{"formula": "BeZnGe2N4", "sg": "I-4", "xc": "DFT (PBEsol)", "static ε_r": 10.2}
{"formula": "orthorhombic SnHf3O8", "sg": "Immm, no. 71", "xc": "DFT (PBEsol)", "remark": "doubtful: two programs disagree under PBEsol", "static ε_r": 23.8, "measured": "SnHf3O8 (alloy, Pbcn): static permittivity = 13 (dielectric measurement)"}
{"formula": "monoclinic ThCdNa2Te4", "sg": "P2/m, no. 10", "xc": "DFT (r2SCAN)", "static ε_r": 22.4}
{"formula": "rhombohedral KN3", "sg": "R-3m, no. 166", "xc": "DFT (PBEsol)", "static ε_r": 4.4, "measured": "KN3 (I4/mcm): static permittivity = 6.9"}
{"formula": "monoclinic NbLaS4", "sg": "P2/c, no. 13", "xc": "DFT (r2SCAN)", "static ε_r": 21.0}
{"formula": "Li2TiF6", "sg": "P-31m", "xc": "r2SCAN+D3(BJ)-ATM", "static ε_r": 9.7}
{"formula": "monoclinic AuNa4IBrCl", "sg": "P2/m, no. 10", "case": "ε_[001] = +0.8%, uniaxial", "xc": "DFT (PBEsol)", "static ε_r": 7.8}
{"formula": "triclinic Pb3SnBa2O6", "sg": "P1, no. 1", "xc": "DFT (r2SCAN)", "static ε_r": 16.0}